DFT results

When zirconium titanate (I-4m2, tetragonal) ((001) plane strained biaxially by -2%) is calculated with LDA, the atomic volume is 12.4 A^3/atom.
When AgGaSSe (P-6m2, hexagonal) is calculated with r2SCAN+D3(BJ), the atomic volume is 24.3 A^3/atom.
As measured, TiFeO3 (R-3) has a volume of 10.53 Å³/atom (diffraction). When ilmenite TiFeO3 (R-3) is calculated with PBE, the atomic volume is 10.5 A^3/atom.
When ZrSi3O8 (R3m, rhombohedral) is calculated with PET-OMAD-S+D3(BJ) (machine-learned potential), the atomic volume is 19.8 A^3/atom.
When sodium lithium manganese sulfide (NaLiMn4S8) (F-43m, cubic) (external pressure of 15 GPa) is calculated with PBEsol, the atomic volume is 15.0 A^3/atom.
We ran PBEsol on gallium indium arsenide (GaInAs2) (F-43m, cubic) and found that its atomic volume is 25.5 A^3/atom.
When Cd2SeTe (P3m1) is calculated with PBEsol+D3(BJ), the atomic volume is 29.8 A^3/atom.
When Laves phase KBi2 is calculated with PBE, the atomic volume is 37.1 A^3/atom.
When Hf2SnGeO8 (C2/m, monoclinic) is calculated with PBE, the atomic volume is 11.1 A^3/atom.
We ran PET-OMat-S (machine-learned potential) on Fe3Co2 intermetallic (Fmmm, orthorhombic) ((001) plane strained biaxially by +0.75%) and found that its atomic volume is 11.5 A^3/atom.
In experiments on MoN (P63mc) at ambient pressure, the volume is 10.01 Å³/atom (diffraction). We ran PET-OMAD-S (machine-learned potential) on molybdenum mononitride (P6_3/mmc, hexagonal) (external pressure of 8 GPa) and found that its atomic volume is 9.6 A^3/atom.
We ran PBE on Zn5Sn intermetallic (R32, rhombohedral) (external pressure of 5 GPa) and found that its atomic volume is 17.2 A^3/atom.
We ran PET-OMAD-S (machine-learned potential) on Mg2Al5 intermetallic (C2/m, monoclinic) and found that its atomic volume is 17.7 A^3/atom.
We ran r2SCAN on NbMoRu6 intermetallic (P4/mmm, tetragonal) ((001) plane strained biaxially by +1%) and found that its atomic volume is 14.4 A^3/atom.
We ran PET-OMat-S (machine-learned potential) on magnesium zinc oxide (MgZn3O4) (R3m, rhombohedral) and found that its atomic volume is 12.4 A^3/atom.
We ran PET-MAD-S 1.6 (machine-learned potential) on SnGeSi4 (Imm2, orthorhombic) ((001) plane strained biaxially by +0.5%) and found that its atomic volume is 22.9 A^3/atom.